Simulation summary

La₄P₂O₃ (P6̄m2) by MACE-MPA-0 (machine-learned potential) (remark: without LO-TO splitting) => maximum zone-center phonon frequency (no LO-TO splitting) 446 cm^-1
W₂TaN₃ (P6̄m2) by SevenNet-l3i5 (machine-learned potential) (remark: without LO-TO splitting) => maximum zone-center phonon frequency (no LO-TO splitting) 633 cm^-1
TaP (I41md), -1.5% uniaxial strain along [100] by PBEsol (remark: without LO-TO splitting) => maximum zone-center phonon frequency (no LO-TO splitting) 411 cm^-1 [measured: unstrained TaP (I41md): highest zone-centre phonon = 411 cm⁻¹ (single crystal, Raman at room temperature)]
Mg2SiO4 (P-3m1), +2% uniaxial strain along [0001] by PBEsol (remark: without LO-TO splitting) => maximum zone-center phonon frequency (no LO-TO splitting) 931 cm^-1 [measured: unstrained Mg2SiO4 (spinel, Fd-3m): highest zone-centre phonon = 837 cm⁻¹ (powder, micro-Raman)]
CdZnTe₂ (P3m1) by PBE (remark: without LO-TO splitting) => maximum zone-center phonon frequency (no LO-TO splitting) 183 cm^-1
PtS2 (P-3m1), +1% uniaxial strain along [1-100] by optB88-vdW (remark: without LO-TO splitting) => maximum zone-center phonon frequency (no LO-TO splitting) 336 cm^-1 [measured: PtS2 (P-3m1): highest zone-centre phonon = 343 cm⁻¹ (film, Raman)]
InTe (I4/mcm) by PBEsol (remark: without LO-TO splitting) => maximum zone-center phonon frequency (no LO-TO splitting) 184 cm^-1
CuLaO₂ (R3̄m) by PBEsol (remark: without LO-TO splitting) => maximum zone-center phonon frequency (no LO-TO splitting) 397 cm^-1 [measured: CuLaO2 (3-layer polytype, R-3m): highest zone-centre phonon = 652 cm⁻¹ (powder, Raman)]